{"formula": "CdMgTe2", "sg": "P3m1", "case": "(11-20) surface, 11.4 Å film", "xc": "HSE06@PBE", "calculated VBM–CBM gap [eV]": 2.7}
{"formula": "MgTaNbO6", "sg": "P-421m", "case": "(100) surface, 7.1 Å film", "xc": "PET-OMat-S (machine-learned potential)", "specific surface energy [J m-2]": 0.9}
{"formula": "ordered Hf0.25Zr0.75S2", "sg": "C222, #21", "xc": "GFN1-xTB (tight binding)", "volume [Å^3/atom]": 24}
{"formula": "Mg2ZnS3", "sg": "Immm", "case": "Ag substituting for Zn, 1 in 5", "xc": "PBE", "substitution energy [eV]": 1.6}
{"formula": "hexagonal close-packed elemental lead", "case": "(10-10) facet, 14.9 Å film", "xc": "LDA", "electron work function [eV]": 3.8, "experiment": "Pb (Fm-3m): work function = 4 eV (value at 0 K)"}
{"formula": "half-Heusler HfNiSi", "case": "(110) facet, 6.1 Å film", "xc": "RPBE", "electron work function [eV]": 3.9}
{"formula": "CdSnAs2", "sg": "R-3m", "xc": "PBEsol", "volume [Å^3/atom]": 22}
{"formula": "FeSi-type ruthenium monosilicide", "xc": "HSE06@PBE", "calculated largest spacing between adjacent energy levels near the Fermi level [eV]": 0.806, "calculated HOMO-LUMO energy gap ΔEHL [eV]": 0.806, "experiment": "band gap = 0.26 eV (electrical transport)"}